{"formula": "zincblende MgSe", "xc": "HSE06 hybrid DFT", "bulk modulus [GPa]": 50, "experiment": "MgSe (Fm-3m): bulk modulus 62.8 GPa (powder, energy-dispersive X-ray diffraction under pressure)"}
{"formula": "Zr5AlPb2", "sg": "I4/mcm", "xc": "DFT-LDA", "remark": "doubtful: it includes the strain energy of another functional's geometry", "formation energy [eV/atom]": -0.40}
{"formula": "Ru2NbTi(110) surface", "sg": "P4/mmm, tetragonal", "case": "4.3 Å film", "xc": "HSE06 hybrid DFT", "calculated band gap [eV]": 0.00}
{"formula": "Ta2BaAs2O11", "sg": "R-3m, rhombohedral", "case": "Ge_As, 12.5% Ge", "xc": "HSE06 hybrid DFT", "remark": "doubtful: the cell's symmetry or starting geometry may have kept it from a lower structure", "largest spin moment on one atom [μB]": 0.655}
{"formula": "Cu5Ag4", "sg": "P3m1, trigonal", "case": "Mg_Ag (site 2 of 4), 25% Mg", "xc": "DFT (PBEsol)", "density of states within about 0.4 eV of the Fermi level [states/eV per atom]": 0.300}
{"formula": "Ti3Ni5", "sg": "Amm2", "xc": "MACE-MPA-0 (machine-learned potential)", "volume [Å³/atom]": 12.6}
{"formula": "LuSbI6", "sg": "C2, monoclinic", "xc": "DD-r²SCANH", "calculated widest gap near the Fermi level [eV]": 3.619, "calculated gap between filled and empty levels [eV]": 3.619}
{"formula": "SnAl2Co8Mn4Si", "sg": "C2/m, monoclinic", "xc": "DFT (PBEsol)", "mean distance from Sn to its 8 nearest neighbours [Å]": 2.535, "mean distance from Si to its 8 nearest neighbours [Å]": 2.391}
{"formula": "K2RbH2F(001) surface", "sg": "I4/mmm, tetragonal", "case": "8.4 Å film", "xc": "r2SCAN meta-GGA", "calculated band gap [eV]": 3.75}
{"formula": "Ga4CoRu3La2", "sg": "P-4m2, tetragonal", "case": "Vac_Ru^0 (site 1 of 3), 30-atom cell", "xc": "r2SCAN meta-GGA", "mean outward shift of the defect site's first shell of neighbours [Å]": -0.267, "largest shift of a host atom [Å]": 0.284}
{"formula": "Pb7Se6Te", "sg": "C2/m, monoclinic", "xc": "PET-OMAD-S (machine-learned potential)", "formation energy [eV/atom]": -0.50}
{"formula": "PtSrAs(11-20) surface", "sg": "P-6m2, hexagonal", "case": "6.4 Å film", "xc": "HSE06 hybrid DFT", "density of states within about 0.2 eV of the Fermi level [states/eV per atom]": 0.681}
{"formula": "Ta4CrMn", "sg": "P4/mmm", "xc": "PBEsol+DMFT", "largest lasting moment of a d shell in the paramagnet [μB]": 0.273, "largest instantaneous moment of a d shell [μB]": 1.849, "mass enhancement of the quasiparticles": 1.151}
{"formula": "D024 Pt3Ti", "case": "Cd_Pt (site 2 of 2), 8.33% Cd", "xc": "r²SCAN+SOC", "density of states within about 0.4 eV of the Fermi level [states/eV per atom]": 0.610}
{"formula": "CaAs2(010) surface", "sg": "P2_1/m, monoclinic", "case": "5.7 Å film", "xc": "HLE17", "ionization potential [eV]": 4.65}
{"formula": "Ga2MnS3Te", "sg": "P1, triclinic", "case": "Zn_Ga (site 1 of 2), 1 in 10", "xc": "PBE0", "calculated gap between filled and empty levels [eV]": 1.647, "net spin moment of the cell [μB]": 24, "largest spin moment on one atom [μB]": 4.485}
{"formula": "In3Pd2Ca3Ge", "sg": "P-62m, hexagonal", "xc": "vdW-DF-cx", "remark": "doubtful", "density of states within about 0.2 eV of the Fermi level [states/eV per atom]": 0.382}
{"formula": "TlSe-type InGaTe2", "sg": "I4/mcm", "case": "Si substituting for In, 1 in 8", "xc": "r2SCAN meta-GGA", "lattice constant a [Å]": 8.509, "lattice constant c [Å]": 6.712}
{"formula": "SnGe7C2(100) surface", "sg": "I-4m2, tetragonal", "case": "3.7 Å film", "xc": "DFT (PBEsol)", "remark": "doubtful", "work function [eV]": 4.17}
{"formula": "Pd3AsSe(001) surface", "sg": "C2/m, monoclinic", "case": "6.4 Å film", "xc": "r2SCAN meta-GGA", "work function [eV]": 4.98}
{"formula": "IrRh2Pt", "sg": "P4/mmm", "case": "Mn substituting for Rh, 1 in 16", "xc": "DFT (PBEsol)", "substitution energy [eV]": -0.52}
{"formula": "Zn2CdS3", "sg": "R3m, rhombohedral", "case": "Sb_Zn (site 1 of 2), 1 in 8", "xc": "r²SCAN+D3(BJ)", "substitution energy [eV]": 3.84}
{"formula": "CoPS(100) surface", "sg": "Pca2_1, orthorhombic", "case": "10.7 Å film", "xc": "HSE12s", "ionization potential [eV]": 5.72}
{"formula": "CoFePI", "sg": "Pmm2, orthorhombic", "xc": "r2SCAN meta-GGA", "remark": "doubtful: it includes the strain energy of another functional's geometry", "formation energy [eV/atom]": 0.13}
{"formula": "GaMnSi(001) surface", "sg": "I4/mmm, tetragonal", "case": "9.2 Å film", "xc": "r2SCAN meta-GGA", "density of states within about 0.2 eV of the Fermi level [states/eV per atom]": 0.413}
{"formula": "InAl2P3", "sg": "C2/m", "xc": "r2SCAN meta-GGA", "remark": "doubtful", "hole mass (harmonic mean over directions) [m_e]": 0.361}
{"formula": "Ca2Bi2O7", "sg": "Imma", "xc": "DFT (PBEsol)", "remark": "doubtful", "hole mass (harmonic mean over directions) [m_e]": 2.021}
{"formula": "Mo2WTa", "case": "(010) slab, about 9 Å thick (on the ordered crystal's own axes), with Ti for the outermost Mo", "xc": "HSE06 hybrid DFT", "calculated band gap [eV]": 0.00}
{"formula": "PdMg3Ca2", "sg": "R-3m, rhombohedral", "xc": "r²SCAN+rVV10", "remark": "doubtful: it includes the strain energy of another functional's geometry", "formation energy [eV/atom]": -0.27}
{"formula": "CuPdYLa", "sg": "F-43m, cubic", "case": "Ag_Cu, 1 in 8", "xc": "r²SCAN+rVV10", "substitution energy [eV]": -0.21}
{"formula": "HfTeSe4", "sg": "P2/m, monoclinic", "xc": "DFT-LDA", "calculated smallest direct gap [eV]": 0.721}
{"formula": "PdTi(110) surface", "sg": "P4/mmm, tetragonal", "case": "9.9 Å film", "xc": "MACE-MPA-0 (machine-learned potential)", "surface energy [J/m2]": 1.73}